When SrGa$_{2}$S$_{4}$ (space group Cccm) is calculated with G0W0 with the Bethe-Salpeter equation (from r²SCAN) (remark: estimated for the indirect exciton, with the direct one at 4.35 eV), the calculated G0W0+BSE optical gap is 4.26 eV. In experiments on SrGa2S4 (orthorhombic, Fddd), the band gap is 4.4 eV.
When CsPH$_{2}$ (space group Amm2) is calculated with G0W0 with the Bethe-Salpeter equation (from r²SCAN) (remark: estimated for the indirect exciton, with the direct one at 3.50 eV), the calculated G0W0+BSE optical gap is 3.19 eV.
We ran G0W0 with the Bethe-Salpeter equation (from r²SCAN) on tetragonal SrZrO$_{3}$ (space group I4/mcm) and found that its calculated G0W0+BSE optical gap is 5.18 eV, its G0W0-BSE energy of the first direct exciton is 5.26 eV and its calculated exciton binding energy E$_{b}$ accounted for in the optical band gap is 0.63 eV.
We ran G0W0 with the Bethe-Salpeter equation (from r²SCAN) on Cs$_{2}$NaTaTe$_{4}$ (space group C2) (remark: estimated for the indirect exciton, with the direct one at 2.07 eV) and found that its calculated G0W0+BSE optical gap is 2.01 eV.
When Ba$_{3}$Si$_{2}$B$_{6}$O$_{16}$ (space group P$\bar{1}$) is calculated with G0W0 with the Bethe-Salpeter equation (from r²SCAN), the calculated G0W0+BSE optical gap is 7.24 eV, the G0W0-BSE energy of the first direct exciton is 7.33 eV and the calculated exciton binding energy E$_{b}$ accounted for in the optical band gap is 1.43 eV.
When KAlSCl$_{2}$ (space group Ima2) is calculated with G0W0 with the Bethe-Salpeter equation (from r²SCAN), the calculated G0W0+BSE optical gap is 5.42 eV, the G0W0-BSE energy of the first direct exciton is 5.42 eV and the calculated exciton binding energy E$_{b}$ accounted for in the optical band gap is 0.95 eV.
We ran G0W0 with the Bethe-Salpeter equation (from r²SCAN) on NaYSi2O6 (space group P21/c) and found that its calculated G0W0+BSE optical gap is 7.13 eV, its G0W0-BSE energy of the first direct exciton is 7.13 eV and its calculated exciton binding energy E$_{b}$ accounted for in the optical band gap is 0.82 eV.
When LiBeBO$_{3}$ (space group P2$_{1}$) is calculated with G0W0 with the Bethe-Salpeter equation (from r²SCAN) (remark: estimated for the indirect exciton, with the direct one at 10.60 eV), the calculated G0W0+BSE optical gap is 10.38 eV.
When cristobalite-like BPO$_{4}$ is calculated with G0W0 with the Bethe-Salpeter equation (from r²SCAN) (remark: estimated for the indirect exciton, with the direct one at 10.26 eV), the calculated G0W0+BSE optical gap is 9.99 eV.
When Rb2O2 (space group Immm) is calculated with G0W0 with the Bethe-Salpeter equation (from r²SCAN), the calculated G0W0+BSE optical gap is 3.49 eV, the G0W0-BSE energy of the first direct exciton is 3.55 eV and the calculated exciton binding energy E$_{b}$ accounted for in the optical band gap is 1.06 eV.
When NaLiS (space group P4/nmm) is calculated with G0W0 with the Bethe-Salpeter equation (from r²SCAN), the calculated G0W0+BSE optical gap is 5.07 eV, the G0W0-BSE energy of the first direct exciton is 5.07 eV and the calculated exciton binding energy E$_{b}$ accounted for in the optical band gap is 0.35 eV.
We ran G0W0 with the Bethe-Salpeter equation (from r²SCAN) on Rb$_{2}$OSeCl$_{4}$ (space group Cmcm) (remark: estimated for the indirect exciton, with the direct one at 4.01 eV) and found that its calculated G0W0+BSE optical gap is 3.84 eV.
When SiPN$_{3}$ (space group P2$_{1}$) is calculated with G0W0 with the Bethe-Salpeter equation (from r²SCAN) (remark: estimated for the indirect exciton, with the direct one at 6.16 eV), the calculated G0W0+BSE optical gap is 6.05 eV.
We ran G0W0 with the Bethe-Salpeter equation (from r²SCAN) on SrBe$_{2}$(PO$_{4}$)$_{2}$ (space group P$\bar{3}$) (remark: estimated for the indirect exciton, with the direct one at 8.58 eV) and found that its calculated G0W0+BSE optical gap is 8.25 eV.
We ran G0W0 with the Bethe-Salpeter equation (from r²SCAN) on Ca$_{2}$SiB$_{2}$O$_{7}$ (space group C2/c) (remark: estimated for the indirect exciton, with the direct one at 7.40 eV) and found that its calculated G0W0+BSE optical gap is 7.27 eV.
When RbInBr$_{4}$ (space group I4$_{1}$/a) is calculated with G0W0 with the Bethe-Salpeter equation (from r²SCAN), the calculated G0W0+BSE optical gap is 4.52 eV, the G0W0-BSE energy of the first direct exciton is 4.52 eV and the calculated exciton binding energy E$_{b}$ accounted for in the optical band gap is 0.98 eV.
When Cs$_{2}$Ti$_{2}$O$_{5}$ (space group R$\bar{3}$m) is calculated with G0W0 with the Bethe-Salpeter equation (from r²SCAN), the calculated G0W0+BSE optical gap is 4.21 eV, the G0W0-BSE energy of the first direct exciton is 4.21 eV and the calculated exciton binding energy E$_{b}$ accounted for in the optical band gap is 1.55 eV.
When Ga$_{5}$Al(BO$_{3}$)$_{6}$ (space group P$\bar{1}$) is calculated with G0W0 with the Bethe-Salpeter equation (from r²SCAN), the calculated G0W0+BSE optical gap is 7.06 eV and the calculated exciton binding energy E$_{b}$ accounted for in the optical band gap is 0.54 eV.
When KHSO4 (space group P212121) is calculated with G0W0 with the Bethe-Salpeter equation (from r²SCAN), the calculated G0W0+BSE optical gap is 8.09 eV, the G0W0-BSE energy of the first direct exciton is 8.14 eV and the calculated exciton binding energy E$_{b}$ accounted for in the optical band gap is 1.43 eV.
When LiGaSi2O6 (space group P21/c) is calculated with G0W0 with the Bethe-Salpeter equation (from r²SCAN), the calculated G0W0+BSE optical gap is 7.42 eV, the G0W0-BSE energy of the first direct exciton is 7.44 eV and the calculated exciton binding energy E$_{b}$ accounted for in the optical band gap is 0.61 eV.
When YBS3 (space group Pna21) is calculated with G0W0 with the Bethe-Salpeter equation (from r²SCAN) (remark: estimated for the indirect exciton, with the direct one at 3.27 eV), the calculated G0W0+BSE optical gap is 3.20 eV.
We ran G0W0 with the Bethe-Salpeter equation (from r²SCAN) on LaH$_{2}$Br (space group R$\bar{3}$m) (remark: estimated for the indirect exciton, with the direct one at 3.83 eV) and found that its calculated G0W0+BSE optical gap is 3.71 eV.
We ran G0W0 with the Bethe-Salpeter equation (from r²SCAN) on (NH$_{4}$)$_{2}$(Br$_{2}$)Br$_{2}$ (space group I4/mmm) and found that its calculated G0W0+BSE optical gap is 2.71 eV, its G0W0-BSE energy of the first direct exciton is 2.71 eV and its calculated exciton binding energy E$_{b}$ accounted for in the optical band gap is 0.89 eV.
We ran G0W0 with the Bethe-Salpeter equation (from r²SCAN) on CaO$_{2}$ (space group Pa$\bar{3}$) (remark: estimated for the indirect exciton, with the direct one at 4.50 eV) and found that its calculated G0W0+BSE optical gap is 4.39 eV.
When NaMg$_{2}$PS (space group P3m1) is calculated with G0W0 with the Wannier-Mott model (from r²SCAN) (remark: with the Wannier-Mott model standing in for that equation), the calculated G0W0+BSE optical gap is 2.72 eV.
We ran G0W0 with the Bethe-Salpeter equation (from r²SCAN) on ilmenite CdTiO$_{3}$ (space group R$\bar{3}$) (remark: estimated for the indirect exciton, with the direct one at 4.47 eV) and found that its calculated G0W0+BSE optical gap is 4.36 eV. Experiment gives CdTiO3 (R-3) a band gap of 3.98 eV (film, 125.07 nm, UV-Vis transmission).
We ran G0W0 with the Bethe-Salpeter equation (from r²SCAN) on K$_{2}$MgSiSe$_{4}$ (space group I$\bar{4}$2m) and found that its calculated G0W0+BSE optical gap is 4.09 eV, its G0W0-BSE energy of the first direct exciton is 4.09 eV and its calculated exciton binding energy E$_{b}$ accounted for in the optical band gap is 0.43 eV.
When Rb2SbBrCl4 (space group P1) is calculated with G0W0 with the Bethe-Salpeter equation (from r²SCAN) (remark: estimated for the indirect exciton, with the direct one at 4.41 eV), the calculated G0W0+BSE optical gap is 4.19 eV.
When RbGaBr$_{4}$ (space group I4$_{1}$/a) is calculated with G0W0 with the Bethe-Salpeter equation (from r²SCAN), the calculated G0W0+BSE optical gap is 5.01 eV, the G0W0-BSE energy of the first direct exciton is 5.01 eV and the calculated exciton binding energy E$_{b}$ accounted for in the optical band gap is 1.12 eV.
When LiZn2AlS4 (space group I-42m) is calculated with G0W0 with the Wannier-Mott model (from r²SCAN) (remark: with the Wannier-Mott model standing in for that equation), the calculated G0W0+BSE optical gap is 4.64 eV.
We ran G0W0 with the Bethe-Salpeter equation (from r²SCAN) on α-CsCl and found that its calculated G0W0+BSE optical gap is 7.59 eV, its G0W0-BSE energy of the first direct exciton is 7.59 eV and its calculated exciton binding energy E$_{b}$ accounted for in the optical band gap is 0.81 eV. As measured, it has a band gap of 8.3 eV.
When K$_{3}$Tb(PO$_{4}$)$_{2}$ (space group P2$_{1}$/m) is calculated with G0W0 with the Bethe-Salpeter equation (from r²SCAN) (remark: 4f levels left out), the calculated G0W0+BSE optical gap is 7.61 eV, the G0W0-BSE energy of the first direct exciton is 7.67 eV and the calculated exciton binding energy E$_{b}$ accounted for in the optical band gap is 0.94 eV.